DFT (PBEsol) predicts that Pb2ZrTiO6 [Pmm2, no. 25] (under 15 GPa) has a mean atomic volume of 12 Å^3/atom.

DFT (PBE) gives MoIrGe [P4/nmm] a mean atomic volume of 16 Å^3/atom.

DFT-LDA predicts that ZnPb3 [P63/mmc, no. 194] has a mean atomic volume of 26 Å^3/atom.

PET-MAD-S 1.6+D3(BJ) (machine-learned potential) gives ZnO [P63/mmc, no. 194] a mean atomic volume of 13 Å^3/atom. Experimentally, ZnO (P63mc) has a volume of 11.90 Å³/atom (293 K, diffraction).

r²SCAN+D3(BJ)-ATM+SOC gives KCuO [I4/mmm] a mean atomic volume of 19 Å^3/atom. Measurements on KCuO (I4/mmm) find a volume of 19.82 Å³/atom (diffraction).

DFT (PBEsol) predicts that Cd3BeSe3Te [P3m1, no. 156] has a mean atomic volume of 27 Å^3/atom.

r2SCAN meta-GGA predicts that CdHgTe2 [Cm] (Cm order with 56% unlike pairs) has a mean atomic volume of 35 Å^3/atom.

DFT (PBE) predicts that Cu3CTe [Amm2, no. 38] has a mean atomic volume of 14 Å^3/atom.

Tersoff (force field) predicts that cubic diamond (C) (-1.5% axial strain in the [110] direction) has a mean atomic volume of 6 Å^3/atom. In experiments on unstrained C (Fd-3m), the volume is 5.67 Å³/atom (283 K, diffraction).

DFT (PBEsol) gives CoSi [Fm-3m, no. 225] a mean atomic volume of 12 Å^3/atom.

DFT (PBE) predicts that NaLaZr2O6 [I-42m, no. 121] has a mean atomic volume of 14 Å^3/atom.

DFT-LDA gives MoCo [Pm-3m] (remark: not the ground state) a mean atomic volume of 13 Å^3/atom.

SevenNet-l3i5 (machine-learned potential) gives TaWAl10 [P312, no. 149] (-2.4% axial strain in the [11-20] direction) a mean atomic volume of 16 Å^3/atom.

PET-OMat-S (machine-learned potential) predicts that ScZrCo2In [Cmmm, no. 65] (under 5 GPa) has a mean atomic volume of 16 Å^3/atom.

PET-OMAD-S (machine-learned potential) gives Sn4S7Se [R3m] a mean atomic volume of 23 Å^3/atom.

DFT (PBE) gives M'-YTaO4 [P2/c, no. 13] (+2% axial strain in the [010] direction) a mean atomic volume of 13 Å^3/atom. In experiments on unstrained YTaO4 (P2/c), the volume is 12.25 Å³/atom (diffraction).